Crystal	Space group	Case	Functional	Remark	Result	measured
YRu3AlBi	P-6m2	-	PBEsol	-	volume 18.5 Å³ per atom	-
Sn3HfO8	C222	on the lattice of Sn3GeO8	HSE06	-	bulk modulus 230 GPa	-
KBa2BiO5	Immm	-1% biaxial strain in the (010) plane	HSE06	-	computed smallest direct gap 3.200 eV; energy relative to the unstrained cell 2.088 meV/atom; mean in-plane stress, positive in tension -1.807 GPa	-
Co2BC3	Fmmm	-	r²SCAN	doubtful	lowest optical phonon at the zone centre (negative if imaginary) 78.90 cm⁻¹	-
Fe8Hg	I4/mmm	-	r²SCAN	-	volume 12.8 Å³ per atom	-
V3WFe2	P4/mmm	at the lattice parameters of Ta3WFe2	r²SCAN	doubtful	magnetic moment 0.18 μB per atom	-
Sr4Te3	R-3m	-1.6% [1-100] uniaxial strain	r²SCAN	-	volume 41.1 Å³ per atom	-
IrCo7	Fm-3m	-	SevenNet-0 (machine-learned potential)	-	bulk modulus 166 GPa	-
Zr3Rh2Pt	P4/mmm	-	WC	doubtful	density of states within about 0.2 eV of the Fermi level 1.045 states/eV per atom	-
Ga5NSb4	Imm2	-	revTPSS	-	density of states within about 0.2 eV of the Fermi level 0.082 states/eV per atom	-
BiO2	P4_2/mnm	initially in the rutile phase	MACE-MPA-0 (machine-learned potential)	-	formation energy -1.16 eV per atom	-
Ti2Cu3	I4/mmm	+1% (001) biaxial strain	SevenNet-l3i5 (machine-learned potential)	-	volume 14.0 Å³ per atom	unstrained Ti2Cu3 (I4/mmm): volume = 13.77 Å³/atom (diffraction)